Simulation summary

chalcopyrite cadmium germanium arsenide (No. 122) by revPBE → speed of sound for longitudinal waves 4.02 km/s, shear sound velocity 2.26 km/s, Debye temperature θD 247 K; vs expt.: longitudinal speed of sound = 3.78 km/s, Debye temperature = 241 K (calorimetric, specific heat)